Q: What does r2SCAN+rVV10 give for rhombohedral Sr2N (R-3m)?
A: The a-axis plasma energy ħω_p is 3.13 eV, the plasma energy along the b direction is 3.13 eV, the c-axis plasma frequency is 1.00 eV and the highest Drude plasma frequency along any direction is 3.13 eV.

Q: What does G0W0@r2SCAN give for orthorhombic Ba2Sc2O5 (Pbam) (start: r²SCAN)?
A: The min. Eg^dir (G0W0, r2SCAN start) is 4.72 eV and the smallest vertical gap minus band gap by single-shot GW on r2SCAN orbitals is 0.13 eV.

Task: estimate the r2SCAN+rVV10 result for the (02-21) rhombohedral Cu3TaTe3S surface (R3m) (remark: may be polar).
Answer: specific surface energy 0.76 J m-2

Q: What does HSE06 hybrid DFT give for rhombohedral SmAg3Se3 (R-3) (remark: 4f levels left out)?
A: The theoretical bandgap energy is 1.59 eV.

Task: estimate the r2SCAN+rVV10 result for the (311) zinc-blende AlAs surface (F-43m) (remark: may be polar).
Answer: specific surface energy 1.26 J m-2

Q: What does HSE06 hybrid DFT give for monoclinic MgCd2Te3 (Cc)?
A: The ΔEf is -0.74 eV per atom.

Task: estimate the r2SCAN meta-GGA result for the (112) tetragonal CsTbTe4 surface (P4/nbm).
Answer: specific surface energy 0.35 J m-2

Q: What does r2SCAN meta-GGA give for scheelite ZrGeO4?
A: The r2SCAN-BTE κl ∥ a at 300 K is 15.12 W/mK, the phonon thermal conductivity along b at 300 K from r²SCAN Boltzmann transport calculations is 15.12 W/mK, the c-axis κ_lat at 300 K from first-principles Boltzmann transport (r²SCAN) is 9.52 W/mK, the MFP below which phonons contribute 50% of κ_lat at 300 K (r²SCAN, BTE) is 33.4 nm, the r2SCAN-BTE orientationally averaged lattice thermal conductivity at 300 K in the isotopically pure limit is 13.55 W/mK and the relative weight of four-phonon processes in the scattering of heat-conducting phonons at 300 K (r2SCAN Boltzmann transport) is 2.0 %.

Task: estimate the HSE06 hybrid DFT result for tetragonal ZnBeSe2 (I-42d).
Answer: Raman scattering efficiency of the strongest peak above 50 cm⁻¹ (HSE06) 186.9 10⁻⁹ per cm and steradian, total Raman scattering efficiency above 50 cm⁻¹ (HSE06, LO modes excluded) 486.5 10⁻⁹ per cm and steradian, integrated intensity of the strongest Raman mode normalized to the total spectral area, calculated with HSE06 38 % and highest Γ-point phonon frequency without LO–TO splitting (HSE06) 520 cm-1

Task: estimate the r2SCAN, for the best-conducting or the mean polarisation result for orthorhombic Mg4In3 (Immm).
Answer: lowest plasmon energy (best-conducting or mean polarization) 11.68 eV

Task: estimate the r2SCAN meta-GGA result for cubic LaMn3Cr4O12 (Im-3).
Answer: cell volume per atom 10.1 Å³/atom

Task: estimate the r2SCAN+rVV10 result for the (110) orthorhombic Au3InBi2 surface (Cmcm).
Answer: specific surface energy 0.79 J m-2

Task: estimate the r2SCAN meta-GGA result for monoclinic Ag2Mo3Te3O16 (C2).
Answer: cell volume per atom 14.3 Å³/atom
Measurements on it find a volume of 14.22 Å³/atom (293 K, diffraction).

Q: What does HSE06, on the structure from r2SCAN+rVV10 give for triclinic Cs3B3Se10 (P-1)?
A: The ion-clamped dielectric constant from the HSE06 hybrid functional is 4.55.

Task: estimate the r2SCAN+rVV10 result for Tl3Cu3Ta2S8 (C2).
Answer: cell volume per atom 23.8 Å³/atom

Q: What does r2SCAN+rVV10 give for tetragonal Y3Pd2Au3 (P4/mmm)?
A: The G-modulus is 39 GPa and the tensile modulus is 105 GPa.